{"compound": "In3Ni4Sn3", "space_group": "P3m1, No. 156", "method": "PET-OMat-S (machine-learned potential)", "volume per atom [Å³ per atom]": 19.2}
{"compound": "titanium", "space_group": "Pm-3n, No. 223", "measured": "Ti (P63/mmc): volume 17.64 Å³/atom (diffraction)", "method": "r²SCAN", "volume per atom [Å³ per atom]": 17.8}